{"formula": "SnTeS4", "sg": "C2/m", "xc": "DFT (LDA)", "volume [Å³ per atom]": 22.3}
{"formula": "K2PbSnBi2", "sg": "P3m1", "xc": "HISS", "volume [Å³ per atom]": 39.3}
{"formula": "Y5SbP4", "sg": "Immm", "xc": "SevenNet-0 (machine-learned potential)", "volume [Å³ per atom]": 24.3}
{"formula": "Ca3MgCu2", "sg": "P4/mmm", "case": "-0.5% biaxial strain in the (100) plane", "xc": "DFT (LDA)", "volume [Å³ per atom]": 22.8}
{"formula": "LaAg2Ga2", "sg": "I4/mmm", "xc": "r2SCAN+SOC", "volume [Å³ per atom]": 21.0}
{"formula": "InAlPAs", "sg": "Pmm2", "xc": "rSCAN", "volume [Å³ per atom]": 24.1}
{"formula": "HgCd4STe4", "sg": "R3m", "xc": "r2SCAN+SOC", "volume [Å³ per atom]": 33.1}
{"formula": "Rb4SSe", "sg": "P4/mmm", "case": "(001) biaxial strain, ε = -0.5%", "xc": "WC", "volume [Å³ per atom]": 39.7}
{"formula": "RbCaH2F", "sg": "P4/mmm", "case": "-0.8% uniaxial strain along [100]", "xc": "PET-MAD-S 1.6+D3(BJ) (machine-learned potential)", "volume [Å³ per atom]": 17.6}
{"formula": "Y2CuIn", "sg": "Fm-3m", "xc": "WC", "volume [Å³ per atom]": 23.2}
{"formula": "In5GaAs2Sb4", "sg": "C2", "xc": "HISS", "volume [Å³ per atom]": 31.0}
{"formula": "hexagonal InGaO3", "case": "(11-20) biaxial strain, ε = -0.8%", "xc": "DFT (r2SCAN)", "volume [Å³ per atom]": 11.5, "observed": "unstrained InGaO3 (P63/mmc): volume 11.42 Å³/atom (diffraction)"}
{"formula": "cesium hexafluoroosmate(V) (CsOsF6)", "sg": "R-3m", "xc": "MACE-MPA-0+D3(BJ) (machine-learned potential)", "volume [Å³ per atom]": 19.8}
{"formula": "8H-zinc sulfide", "sg": "P63mc", "case": "P = 6 GPa", "xc": "DFT (LDA)", "volume [Å³ per atom]": 17.5, "observed": "ZnS (8-layer polytype, P63mc) at ambient pressure: volume 19.71 Å³/atom (diffraction)"}
{"formula": "lithium hexafluorotantalate (LiTaF6)", "sg": "Fm-3m", "xc": "DFT (r2SCAN)", "volume [Å³ per atom]": 15.0}
{"formula": "AgZn2I5", "sg": "P1", "xc": "MACE-MPA-0+D3(BJ) (machine-learned potential)", "volume [Å³ per atom]": 35.8}